First-principles data

CsK2AsO4 (I-42m) was studied in LDA, where its average volume per atom equals 18.8 Å³ per atom.
Within MS2, VO (P-62m) is found to have an average volume per atom of 9.9 Å³ per atom. In the lab, VO (Fm-3m) shows a volume of 8.57 Å³/atom (diffraction).
TlCuHfSe$_3$ (Cmcm) was studied in optB88-vdW, where its average volume per atom equals 24.1 Å³ per atom.
Within r2SCAN+D3(BJ), SbSeCl (Cmc21) is found to have an average volume per atom of 28.1 Å³ per atom.
Within PBEsol, Li3VS3Se (R3m) is found to have an average volume per atom of 26.2 Å³ per atom.
Within PBEsol, LuAgZn$_2$ (Fm-3m) is found to have an average volume per atom of 17.0 Å³ per atom.
Na3P (P6/mmm) was studied in LDA, where its average volume per atom equals 28.9 Å³ per atom. As measured, Na3P (P63/mmc) has a volume of 23.32 Å³/atom (165 K, diffraction).
AlSe (Fm-3m) was studied in SOGGA, where its average volume per atom equals 19.4 Å³ per atom.
Within HSE06, GaSc2Al2N5 (C2) is found to have an average volume per atom of 12.1 Å³ per atom.
Nb3Mo3AlSn (R3) was studied in PBEsol, where its average volume per atom equals 16.5 Å³ per atom.
Hf$_2$PdAg (Fm-3m) was studied in BEEF-vdW, where its average volume per atom equals 19.3 Å³ per atom.
NaAlPo2 (I4/mcm) was studied in r2SCAN, where its average volume per atom equals 31.9 Å³ per atom.